First-principles data

compound & space group & system & theory & remark & result & measured \\
\hline
(110) Nb2WCrC2 surface & No. 99 & 6.7 Å film & GGA-PBEsol & - & work function 4.42 eV & - \\
(001) AgZn4 surface & No. 71 & 13.6 Å film & PET-OMat-S (machine-learned potential) & - & surface energy γ 0.94 J m⁻² & - \\
Zr2BrCl3I4 & No. 1 & - & r2SCAN+D3(BJ) & - & m_h* (harmonic average over directions) 0.741 m₀; mixing energy relative to ZrBr2I2 and ZrCl2I2 in the C2/c structure 0.657 meV/atom & - \\
(110) RuCo2Al surface & No. 225 & 6.1 Å film & GGA-PBEsol & - & DOS within ~0.2 eV of E_F 0.916 states/eV per atom; spin polarisation in the vicinity of the Fermi level -23.63 %; maximum local spin moment 1.588 Bohr magnetons & - \\
SrNbIr & No. 129 & - & GGA-PBEsol & - & formation energy from the elements -0.27 eV/atom & - \\
Fe2SN3 & Pm & - & GGA-PBEsol & - & formation energy from the elements -0.03 eV/atom & - \\
CaPdAuGa2 & No. 129 & - & HSE06 & - & calculated electronic band gap 0.00 eV & - \\
TaRu3B & Pm-3m & neutral B vacancy, 35-atom cell & r²SCAN & - & average outward displacement of the defect's nearest neighbors -0.089 Å; largest host-atom relaxation distance 0.117 Å & - \\
Au3Cu2Ge & No. 123 & As replacing Ge (As_{Ge}), 1 in 4 & r2SCAN+SOC & doubtful & substitution energy E_sub 0.18 eV & - \\
Zr4RuPd & No. 123 & - & MVS & - & DOS within ~0.4 eV of E_F 0.736 states/eV per atom & - \\
rock salt cerium nitride & - & - & GGA-PBEsol & - & volume 15.5 Å^3/atom & volume 15.73 Å³/atom (diffraction) \\
(110) NbRh2Al3 surface & No. 123 & 6.2 Å film & rev-vdW-DF2 & doubtful: it includes the strain energy of another functional's geometry & surface energy γ 2.14 J m⁻² & - \\
BaPtSi3 & No. 107 & Au replacing Pt (Au_{Pt}), 1 in 5 & GGA-PBEsol & - & substitution energy E_sub 1.12 eV & - \\
In2Ti2O7 & No. 12 & - & PBEsol+DMFT & - & largest persistent d-electron local moment in the paramagnet 0.018 Bohr magnetons; maximum short-time (τ = 0) d-shell moment 1.193 Bohr magnetons & - \\
AlB2-type tantalum diboride & - & Ag replacing Ta (Ag_{Ta}), 1 in 24 & vdW-DF3-opt2 & doubtful: it includes the strain energy of another functional's geometry & substitution energy E_sub 4.01 eV & - \\
CdS (cadmium sulfide) & No. 160 & (11-20)-oriented surface, 8.2 Å film & r²SCAN & - & CBM depth below vacuum 4.13 eV & CdS (P63mc): electron affinity 4.8 eV (single crystal, photoemission) \\